First-principles data

DFT (r2SCAN) predicts that Nb2AlC (R3m) has a mass density of 6.415 g/cc, a mean nearest-neighbour (NN) spacing of 2.352 Å, an a of 3.095 Å, a lattice parameter c of 21.05 Å and a mean Nb-site bond distance (CN = 3) of 2.184 Å. In experiments on Nb2AlC (P63/mmc), the density is 6.44 g/cm³ (ceramic).

DFT (r2SCAN) gives Y4Pb7Ge (yttrium lead germanide) (Cm) a mass density of 9.405 g/cc, a mean nearest-neighbour (NN) spacing of 3.133 Å, an a of 8.908 Å, a unit-cell edge length b of 8.895 Å, a lattice parameter c of 8.659 Å and a conventional unit cell angle β of 104.8 °.

DFT (r2SCAN) gives Nb2Cu (I4/mcm) a mass density of 8.618 g/cc, a mean nearest-neighbour (NN) spacing of 2.588 Å, an a of 6.304 Å, a lattice parameter c of 4.837 Å and a mean Cu-site bond distance (CN = 10) of 2.622 Å.

DFT (r2SCAN) predicts that AlB3N3Sb (Cm) has a mass density of 3.728 g/cc, a mean nearest-neighbour (NN) spacing of 1.673 Å, an a of 16.05 Å, a unit-cell edge length b of 2.676 Å, a lattice parameter c of 4.781 Å and a conventional unit cell angle β of 104.5 °.

DFT (r2SCAN) predicts that BaSiTeO6 (P-6c2) has a mass density of 5.156 g/cc, a mean nearest-neighbour (NN) spacing of 1.917 Å, an a of 4.980 Å, a lattice parameter c of 11.66 Å and a mean Si-site bond distance (CN = 6) of 1.805 Å.

DFT (r2SCAN) predicts that sodium indate (I-42d) has a mass density of 4.565 g/cc, a mean nearest-neighbour (NN) spacing of 2.129 Å and a mean bond length at the Na site for 4-fold coordination of 2.330 Å.

DFT (r2SCAN) predicts that AgAuZnCl4 (I-4) has a mass density of 4.812 g/cc, a mean nearest-neighbour (NN) spacing of 2.364 Å, an a of 5.665 Å, a lattice parameter c of 11.01 Å, a mean bond length at the Ag site for 4-fold coordination of 2.596 Å and a mean bond length at the Au site for 4-fold coordination of 2.584 Å.

DFT (r2SCAN) gives CuIr3 intermetallic (Cmmm) a mass density of 19.34 g/cc, a mean nearest-neighbour (NN) spacing of 2.668 Å, an a of 5.337 Å, a unit-cell edge length b of 7.685 Å, a lattice parameter c of 2.680 Å and a mean Cu-site bond distance (CN = 12) of 2.689 Å.

DFT-PBEsol gives ScBS3 (R-3c) a mass density of 2.694 g/cc, a mean nearest-neighbour (NN) spacing of 1.964 Å, an a of 5.927 Å, a lattice parameter c of 18.47 Å and an average distance from the S site to its first coordination shell of 1.812 Å.

DFT-PBEsol predicts that Ba2AuSb (barium gold antimonide) (P4/mmm) has a mass density of 7.377 g/cc, a mean nearest-neighbour (NN) spacing of 3.514 Å, an a of 5.685 Å, a lattice parameter c of 4.132 Å and a mean Ba-site bond distance (CN = 8) of 3.514 Å.

DFT (r2SCAN) predicts that Pb3Zn2S5 (R-3m) has a mass density of 6.863 g/cc, a mean nearest-neighbour (NN) spacing of 2.746 Å, an a of 3.930 Å, a lattice parameter c of 49.54 Å and a mean Zn-site bond distance (CN = 6) of 2.624 Å.

DFT-PBEsol predicts that InAlS2 (I212121) has a mass density of 3.377 g/cc, a mean nearest-neighbour (NN) spacing of 2.366 Å, an a of 5.989 Å, a unit-cell edge length b of 6.998 Å, a lattice parameter c of 9.663 Å and a mean In-site bond distance (CN = 2) of 2.812 Å.

r²SCAN+rVV10 gives Sn2Bi2STe4 (R3m) a mass density of 6.825 g/cc, a mean nearest-neighbour (NN) spacing of 2.976 Å, an a of 4.312 Å, a lattice parameter c of 54.29 Å and a mean Sn-site bond distance (CN = 3) of 2.844 Å.

DFT-PBEsol gives HfVC (Fmmm) a mass density of 11.18 g/cc, a mean nearest-neighbour (NN) spacing of 2.351 Å, an a of 4.847 Å, a unit-cell edge length b of 7.624 Å, a lattice parameter c of 7.761 Å and a mean V-site bond distance (CN = 4) of 2.345 Å.

HSE06+D3 predicts that PtSeSO8 (Cm) has a mass density of 4.608 g/cc, a mean nearest-neighbour (NN) spacing of 1.595 Å, an a of 9.601 Å, a unit-cell edge length b of 7.163 Å, a lattice parameter c of 4.627 Å and a conventional unit cell angle β of 100.5 °.

DFT (r2SCAN) gives yttrium niobate (I4_1/amd) a mass density of 4.669 g/cc, a mean nearest-neighbour (NN) spacing of 1.916 Å, an a of 7.244 Å, a lattice parameter c of 6.664 Å and a mean Nb-site bond distance (CN = 4) of 1.843 Å. In experiments on YNbO4 (β-fergusonite, C2/c), the density is 5.57 g/cm³ (calculated from cell).

DFT (r2SCAN) gives Ga4Al2AsP5 (Cm) a mass density of 3.752 g/cc, a mean nearest-neighbour (NN) spacing of 2.368 Å, an a of 20.13 Å, a unit-cell edge length b of 3.876 Å, a lattice parameter c of 6.384 Å and a conventional unit cell angle β of 90.03 °.

DFT (r2SCAN) gives Sc3CuNi2 intermetallic (P4/mmm) a mass density of 5.450 g/cc, a mean nearest-neighbour (NN) spacing of 2.740 Å, an a of 3.172 Å, a lattice parameter c of 9.564 Å and a mean Cu-site bond distance (CN = 14) of 2.967 Å.

DFT (r2SCAN) gives YCuSn intermetallic (P6_3mc) a mass density of 6.979 g/cc, a mean nearest-neighbour (NN) spacing of 2.764 Å, an a of 4.512 Å, a lattice parameter c of 7.319 Å and a mean Y-site bond distance (CN = 14) of 3.265 Å. Measurements on it find a = 4.513, c = 7.274 Å (powder and single-crystal XRD).

HSE06+D3 gives TiAs2O6ClF (P3) a mass density of 3.081 g/cc, a mean nearest-neighbour (NN) spacing of 1.733 Å, an a of 5.165 Å, a lattice parameter c of 8.122 Å, an average F nearest-neighbor distance of 1.699 Å and an average Cl nearest-neighbor distance of 2.086 Å.

DFT (r2SCAN) gives PtAu (R-3m) a mass density of 19.97 g/cc, a mean nearest-neighbour (NN) spacing of 2.828 Å, an a of 2.828 Å, a lattice parameter c of 14.12 Å and a mean Au-site bond distance (CN = 12) of 2.846 Å.

DFT (r2SCAN) predicts that LaIr3Pt2 intermetallic (P6/mmm) has a mass density of 16.94 g/cc, a mean nearest-neighbour (NN) spacing of 2.741 Å, an a of 5.363 Å, a lattice parameter c of 4.352 Å and a mean Pt-site bond distance (CN = 6) of 2.670 Å.

DFT (r2SCAN) predicts that MnAl2 intermetallic (P4/mmm) has a mass density of 3.693 g/cc, a mean nearest-neighbour (NN) spacing of 2.524 Å, an a of 4.291 Å, a lattice parameter c of 2.660 Å and a mean Al-site bond distance (CN = 6) of 2.569 Å.

DFT (r2SCAN) predicts that Ta2TiMo9 intermetallic (Immm) has a mass density of 11.04 g/cc, a mean nearest-neighbour (NN) spacing of 2.720 Å, an a of 4.475 Å, a unit-cell edge length b of 8.990 Å, a lattice parameter c of 9.518 Å and a mean bond length at the Ti site for 14-fold coordination of 2.924 Å.